First-principles data

orthorhombic Cs3FeO4 [Pba2] by r²SCAN+U -> density 2.50 g/cm³
CsNaF2 [Pna21] by r2SCAN -> density 3.48 g/cm³, E_hull (compound itself excluded from the hull) 100 meV per atom, E_coh 3.68 eV atom⁻¹
tetragonal Zn2SiS4 [I-4] by PBE -> calculated band gap 2.5 eV
triclinic Rb2CuP3S9 [P1] by HSEsol -> V/N 28 Å3/atom
tetragonal cuprous ferrite [I-4m2] by r2SCAN -> density 4.51 g/cm³, E_coh 4.71 eV atom⁻¹ [expt.: CuFeO2 (delafossite, R-3m): density = 5.41 g/cm³]
triclinic B7PO12 [P1] by PBE -> V/N 29 Å3/atom
monoclinic TaNF [C2] by r2SCAN (remark: the magnetic order is undecided) -> max. atomic moment 0.37 μB, magnetisation μ_0M 0.00 T, absolute DOS spin polarization at E_F 0.0 %
monoclinic Na3Tc2PdAs3 [P2_1/m] by r2SCAN -> E_hull (compound itself excluded from the hull) 22 meV per atom, N(E_F) 0.42 per eV per atom
monoclinic Sr2ZrCl8 [C2/c] by r²SCAN+rVV10 -> density 2.85 g/cm³, E_coh 4.39 eV atom⁻¹
hexagonal Mn3Co3As2S [P-62m] by PBE -> net magnetization 0.9 μB per atom
cubic Rb2AuRhCl6 [Fm-3m] by r²SCAN+rVV10 -> density 4.60 g/cm³, E_hull (compound itself excluded from the hull) 81 meV per atom, E_coh 3.25 eV atom⁻¹
triclinic CaZrSiO5 [P-1] by r2SCAN -> shear elastic modulus 67 GPa, tensile modulus 168 GPa
hexagonal LuNiP [P6_3/mmc] by r2SCAN -> density 9.23 g/cm³, E_hull (compound itself excluded from the hull) -71 meV per atom, E_coh 5.41 eV atom⁻¹, N(E_F) 0.38 per eV per atom
orthorhombic Ni2SiP [Pmn2_1] by r2SCAN -> compression modulus 163 GPa
monoclinic Ca2AlF7 [Cc] by PBE -> net magnetization 0.0 μB per atom
monoclinic bismuth oxide [C2] by PBE -> formation energy from the elements -1.1 eV atom⁻¹ [expt.: Bi2O3 (P21/c): formation enthalpy = -577 kJ/mol (298 K)]
Mn9O8F2 [Amm2] by r²SCAN+U -> max. atomic moment 4.08 μB, magnetisation μ_0M 0.23 T, energy of the lowest non-ferromagnetic order relative to the ferromagnetic state -118 meV per magnetic atom
tetragonal ReSeI [I-4m2] by optB86b-vdW -> density 9.04 g/cm³, E_hull (compound itself excluded from the hull) 357 meV per atom
tetragonal Ra2PdUO6 [I4/m] by HSE06 -> calculated band gap 2.8 eV
rhombohedral nickel orthotellurate [R3] by r²SCAN+rVV10 -> formation energy from the elements -1.2 eV atom⁻¹ [expt.: formation enthalpy = -1265 kJ/mol (powder, 298 K, transpiration vapour pressure)]
orthorhombic Na2S·5H2O [Cmcm] by r²SCAN+rVV10 -> V/N 9 Å3/atom [expt.: volume = 9.79 Å³/atom (diffraction)]
Au2CrO4 [I41/a] by PBE -> calculated band gap 1.3 eV
defect chalcopyrite HgAl2S4 by HSE06 -> calculated band gap 3.1 eV
LiNi2Si2 [P-3m1] by r2SCAN -> formation energy from the elements -0.5 eV atom⁻¹
orthorhombic EuRhIn2 [Cmcm] by r2SCAN -> net magnetization 1.7 μB per atom
orthorhombic Cs4RbGdTe4 [I222] by PBE -> net magnetization 0.7 μB per atom
hexagonal NaBaP [P-62m] by evGW0 from r²SCAN -> E_g^dir (evGW₀) 1.91 eV
tetragonal V4MoC4 [I4/m] by r2SCAN -> V/N 10 Å3/atom
hexagonal KCdSb [P6_3/mmc] by r²SCAN+rVV10 -> density 4.52 g/cm³, E_hull (compound itself excluded from the hull) 29 meV per atom, E_coh 2.17 eV atom⁻¹
cubic YNi5 [F-43m] by PBE -> V/N 13 Å3/atom [expt.: YNi5 (P6/mmm): volume = 13.58 Å³/atom (diffraction)]
MgRh6As4 [P-6m2] by r2SCAN -> compression modulus 191 GPa
SmRh2 [Fd-3m] by PBE -> formation energy from the elements -0.7 eV atom⁻¹ [expt.: formation enthalpy = -197 kJ/mol (by direct synthesis calorimetry)]